1. Ge2 Pd1 Zr1 (P4/nmm, tetragonal): DFT-PBEsol near-Fermi-level density of states (DOS, window half-width ≈ 0.2 eV) 0.538 states/eV per atom
2. Hg3 Mg1 S2 Se2 (R3m, rhombohedral): rMGGAC hole effective mass m_h* harmonically averaged over directions 0.302 m₀
3. ZnAl4As4S (R3m), -2.4% biaxial strain in the (0001) plane: DFT-PBEsol cell volume per atom 21 A^3/atom
4. Fe4 Ni1 Pt1 (P6/mmm, hexagonal), -2% biaxial strain in the (0001) plane: DFT-PBEsol near-Fermi-level density of states (DOS, window half-width ≈ 0.2 eV) 1.251 states/eV per atom, electron spin polarization in an energy window around E_F 31.63 %, largest on-site spin moment 1.623 μB, orbital magnetic moment μ_L of the most magnetic species 0.036 μB, strain energy E_s 14.32 meV/atom, mean in-plane stress σ_∥ (positive = tensile) -10.09 GPa
5. O6 Ru2 Sr1 (P63/mcm, hexagonal): DFT-PBEsol bulk elastic modulus 102 GPa
6. SC16 AlAs, on the lattice of GaAs: PBE0 calculated smallest direct gap 1.713 eV; vs experimental value: unstrained AlAs (F-43m): smallest direct gap = 3.02 eV (at room temperature)
7. Cu1 Ge1 Lu3 S7 (P63, hexagonal): DFT-r2SCAN cell volume per atom 20 A^3/atom
8. Ag1 Ca2 Pd4 Sb3 (P-4m2, tetragonal): r²SCAN+rVV10 (remark: doubtful) near-Fermi-level density of states (DOS, window half-width ≈ 0.2 eV) 0.398 states/eV per atom
9. Mg1 O4 Sr1 (C2, monoclinic), +1.5% biaxial strain in the (100) plane: AM05 conduction-band effective mass 1.42 m₀
10. As2 Si2 Ta1 V1 (P4mm, tetragonal), +2.4% biaxial strain in the (110) plane: DFT (LDA) cell volume per atom 15 A^3/atom
11. Ti3W (Immm): DFT-PBEsol v_t (polycrystal) 2.450 km/s, Debye temperature from elastic constants 323.9 K
12. As3 Cu4 La4 P1 (Imm2, orthorhombic), at 1.5 GPa: DFT-PBEsol cell volume per atom 20 A^3/atom
13. C4H10N2S4 (P21/c, monoclinic), +4.5% shear strain between [010] and [001]: r²SCAN+D3(BJ) strain energy E_s 1.301 meV/atom, shearing stress (τ) 0.749 GPa
14. Au5 Ta1 (P4/mmm, tetragonal): SevenNet-l3i5 (machine-learned potential) formation enthalpy 0.0 eV atom⁻¹
15. Zr4MnPd3 (P4/mmm): DFT-PBEsol (remark: doubtful) Hill shear modulus 30.51 GPa, Poisson's ratio ν_H in the Hill approximation 0.407, polycrystalline longitudinal sound velocity 4.685 km/s, v_t (polycrystal) 1.856 km/s, Debye temperature from elastic constants 242.0 K
16. O11 Sc2 Si4 (P-1, triclinic): DD-RSH-CAM calculated band-gap energy 8.6 eV
17. Co12 Ta1 Ti3 (Immm, orthorhombic), at 3 GPa: DFT-r2SCAN (remark: doubtful) unit-cell edge length a 4.965 angstrom, unit-cell parameter b 7.628 angstrom, unit cell dimension c 9.936 angstrom, ρ 9.107 g/cm^3, average nearest-neighbour interatomic distance 2.469 angstrom, minimum first-shell distance around Ti 2.461 angstrom
18. P1 Pt5 Zn1 (P4/mmm, tetragonal), at 5 GPa: DFT-r2SCAN near-Fermi-level density of states (DOS, window half-width ≈ 0.2 eV) 0.411 states/eV per atom
19. Ge1 O8 Rb2 Se2 (R-3m, rhombohedral): GW (G₀W₀@HSE06) calculated band-gap energy 5.6 eV
20. Mn2Ga2Se5 (P-3m1): DFT (LDA) (remark: not the ground state) net magnetic moment μ 0.9 μB per atom
21. Nb1 Pd6 V1 (P-6m2, hexagonal): DFT-HSE06 (remark: doubtful: it includes the strain energy of another functional's geometry) formation enthalpy -0.5 eV atom⁻¹
22. Ca8Ni3Pt (Pm), -2.4% uniaxial strain along [001], other dimensions held: DFT-PBEsol near-Fermi-level density of states (DOS, window half-width ≈ 0.4 eV) 0.716 states/eV per atom, strain energy E_s 2.559 meV/atom, uniaxial stress (tension positive) -1.145 GPa
23. Ru2CoNi2Al3 (R3m), +3% uniaxial strain along [1-100]: DFT-r2SCAN calculated band-gap energy 0.0 eV
24. Cr1 Cu5 (P4/mmm, tetragonal): mBEEF (remark: not the ground state; doubtful) calculated band-gap energy 0.0 eV